SCAN gives LBO (LiB3O5) a lattice constant a of 8.358 Å, a lattice constant b of 7.333 Å and a lattice constant c of 5.173 Å. Experiment gives LiB3O5 (Pna21) a = 8.452, b = 7.387, c = 5.202 Å (148 K, diffraction, on the paper's own axes).